Simulation summary

Task: estimate the PBEsol result for a (111) slab of FeCo₃ (space group Pm3̄m, No. 221) (6.0-Å-thick slab).
Answer: surface energy σ 2.51 J m⁻²

Q: What does PBE give for a Ga(Zr)⁰ center in GaZr₂ (space group I4/mcm, No. 140) (24-atom supercell, Zr-rich conditions)?
A: The E_f is 2.05 eV.

Task: estimate the HSE06@PBE result for a sheet of SnP2S6 (space group R3) (2 layers).
Answer: calculated electronic band gap 2.12 eV
When bulk SnP2S6 (layered rhombohedral R3) is measured, the band gap is 2.3 eV (single crystal, UV-Vis-NIR transmission).

Task: estimate the PET-OMat-S+D3(BJ) (machine-learned potential) result for an isolated sheet of As₄P₃I₃ (space group Cm, No. 8) (2 monolayers).
Answer: energy of cleavage 0.39 J m⁻²

Q: What does PBE+D3(BJ) give for CuGaI2Br2 (space group C2/m)?
A: The mean Br–neighbor distance (3 nearest neighbors) is 2.697 angstrom and the mean I–neighbor distance (3 nearest neighbors) is 2.742 angstrom.

Task: estimate the PBEsol result for a (112̄0) slab of Al₂GaP₃ (space group P3m1, No. 156) (7.7-Å-thick slab).
Answer: surface energy σ 0.94 J m⁻²

Task: estimate the r2SCAN result for In substituting for Zn (next to 1 S and 3 Se) in Zn2SSe (space group P3m1) (1 in 18).
Answer: lattice parameter a 3.921 angstrom, lattice parameter c 6.498 angstrom, average distance from the dopant site to its 4 nearest neighbors 2.658 angstrom and per-atom volume change ΔV/V0 2.447 %

Q: What does rev-vdW-DF2 give for an isolated sheet of ordered GaTe₀.₅S₀.₅ (space group R3m, No. 160) (1-layer)?
A: The average electron effective mass is 0.19 m₀.

Task: estimate the PBE result for a Vac(C)⁰ center (next to 6 Ta) in TiTa₂C₃ (space group P3̄m1, No. 164) (vs. pure elements, 24 atoms/cell).
Answer: E_f 0.61 eV

Q: What does PBE give for the (001) surface of TiMo (space group P21/m) (5.1 Å film)?
A: The avg. NN distance rNN is 2.433 angstrom, the extent of the slab's atomic coordinates along the surface normal is 3.476 angstrom and the separation of the closest pair of atoms is 2.433 angstrom.

Q: What does PBE0@PBE give for a (112̄0) slab of ZnCdSSe (space group P3m1, No. 156) (4.0-Å-thick slab)?
A: The VBM depth below vacuum is 7.20 eV.

Task: estimate the PBE result for GaAl₃In₂Sc₂O₁₂ (space group R3, No. 146).
Answer: ΔE_mix vs. R3 ScInAl₂O₆ and R3 ScInGa₂O₆ 3.077 meV per atom

Q: What does PBEsol give for a (100) slab of Al₂Ga₃AsSb₄ (space group Imm2, No. 44) (4.3-Å-thick slab)?
A: The electron affinity (EA) is 4.15 eV.

Task: estimate the MACE-MPA-0 (machine-learned potential) result for a (112̄0) slab of AlCo₂Si₂ (space group P3̄m1, No. 164) (3.9-Å-thick slab).
Answer: surface energy σ 1.57 J m⁻²

Q: What does PBE give for a (110) slab of L10 PdNi (11.5-Å-thick slab)?
A: The avg. NN distance rNN is 2.586 angstrom, the extent of the slab's atomic coordinates along the surface normal is 9.662 angstrom and the separation of the closest pair of atoms is 2.525 angstrom.

Task: estimate the r2SCAN result for In substituting for Zn in C15 HfZn2 (space group Fd-3m) (1 in 16).
Answer: ΔE_sub 0.25 eV

Q: What does PBEsol give for a (001) slab of marcasite-type CuSe₂ (9.5-Å-thick slab) (remark: doubtful: it includes the strain energy of another functional's geometry)?
A: The surface energy σ is 0.48 J m⁻².

Q: What does rVV10 give for a sheet of GeBiSbTe4 (space group R3m) (2 layers)?
A: The avg. NN distance rNN is 3.044 angstrom, the thickness excluding van der Waals radii is 25.54 angstrom and the mean layer spacing is 14.18 angstrom.

Task: estimate the PBEsol result for a Br(S) center (site 5 of 5) in ordered Mg₀.₄Zn₀.₆S (space group R3m, No. 160) (Br doping level: 6.67%).
Answer: calculated width of the largest electronic gap close to EF 2.101 eV and calculated energy of the lowest unoccupied state relative to the highest occupied state 0.000 eV

Q: What does LDA give for Mn₂TiZrSr₄O₁₂ (space group I4/mmm, No. 139) (remark: not the ground state)?
A: The mean atomic volume is 11.6 Å3/atom.

Task: estimate the PBEsol result for a (100) slab of ordered Mo₀.₅W₀.₅Si₂ (space group Cmmm, No. 65) (9.0-Å-thick slab).
Answer: surface energy σ 2.48 J m⁻²

Q: What does LDA give for Sn₃TiMg₂O₁₀ (space group Cm, No. 8)?
A: The mass density is 5.157 g/cm^3, the avg. NN distance rNN is 1.964 angstrom, the lattice parameter a is 10.12 angstrom, the unit cell dimension b is 3.863 angstrom, the lattice parameter c is 10.09 angstrom and the β angle of the conventional unit cell is 90.45 °.

Q: What does r2SCAN give for a S(Se)⁰ center in ordered SnS₁.₂₅Se₀.₇₅ (space group R3m, No. 160) (simulation box of 24 atoms)?
A: The average displacement of first-nearest-neighbor atoms away from the defect site is -0.013 angstrom and the max. displacement of host atoms is 0.031 angstrom.

Q: What does r2SCAN give for a Sn(Al) center in D0c AlPt₃ (1 out of 8) (remark: doubtful: the average over energy may be far from the value at the Fermi level itself, and can even change the other way)?
A: The electronic DOS in a window of about ±0.4 eV centered on the Fermi energy is 0.497 states/eV per atom.

Q: What does WC give for Ta₂SrBaN₂O₄ (space group I4̄2m, No. 121) (remark: doubtful: it includes the strain energy of another functional's geometry)?
A: The E_form is -2.41 eV/atom.

Task: estimate the PBEsol result for a Vac(Sb)⁰ center (next to 4 Al) in Al₂InSb₂As (space group P3m1, No. 156) (simulation box of 24 atoms).
Answer: average displacement of first-nearest-neighbor atoms away from the defect site -0.278 angstrom and max. displacement of host atoms 0.891 angstrom

Q: What does PBEsol give for a (112̄0) slab of AuPd (space group R3̄m, No. 166) (8.5-Å-thick slab)?
A: The avg. NN distance rNN is 2.738 angstrom, the extent of the slab's atomic coordinates along the surface normal is 6.980 angstrom and the separation of the closest pair of atoms is 2.699 angstrom.

Q: What does PBEsol give for a Pd(Pt) center in Pt₃NaB (space group P6/mmm, No. 191) (1 out of 18)?
A: The ΔE_sub is 0.16 eV.

Q: What does PBEsol give for InAlGa₂As₂Sb₂ (space group Pm, No. 6)?
A: The E_form is -0.19 eV/atom.

Task: estimate the SevenNet-l3i5 (machine-learned potential) result for YScIn2AlN5 (space group Imm2).
Answer: mean atomic volume 12.4 Å3/atom

Q: What does LDA give for a (112̄0) slab of MoHfCN (space group P3m1, No. 156) (8.9-Å-thick slab)?
A: The work function Φ is 3.90 eV.

Task: estimate the PBEsol result for F substituting for O in corundum V2O3 (space group R-3c) (1 in 24).
Answer: lattice parameter a 4.792 angstrom, lattice parameter c 14.26 angstrom, average distance from the dopant site to its 4 nearest neighbors 2.108 angstrom and per-atom volume change ΔV/V0 0.828 %